columbite titania, Pd at the Ti position, sublattice concentration 1/8 / DFT (LDA) / theoretical largest E_g near the Fermi energy: 1.169 eV / theoretical highest occupied to lowest unoccupied eigenvalue gap: 1.169 eV; vs expt.: TiO2 (Pbcn): band gap = 3.18 eV (powder, nanostructure, valence-loss EELS and UV-VIS diffuse reflectance)
tantala (Ta2O5) (Pmmn) / hybrid DFT (HSE06) / theoretical largest E_g near the Fermi energy: 3.549 eV / theoretical highest occupied to lowest unoccupied eigenvalue gap: 3.549 eV; vs expt.: Ta2O5 (phase not stated): band gap = 3.9 eV
ZnCd3S2Se2 (R3m), neutral vacant S site (next to 3 Cd and 1 Zn), simulation box of 32 atoms / DFT-PBEsol / theoretical largest E_g near the Fermi energy: 1.000 eV / theoretical highest occupied to lowest unoccupied eigenvalue gap: 1.000 eV
Sc2Ge2Te5 (P-3m1), I substituting for Te (next to 3 Sc), 1 in 20 / hybrid DFT (HSE06) (remark: doubtful: the moment doesn't fit the electron count, so bands are partly filled on this k-mesh) / theoretical largest E_g near the Fermi energy: 0.898 eV / theoretical highest occupied to lowest unoccupied eigenvalue gap: 0.000 eV / M_tot per cell: 0.504 μ_B / largest on-site spin moment: 0.039 μ_B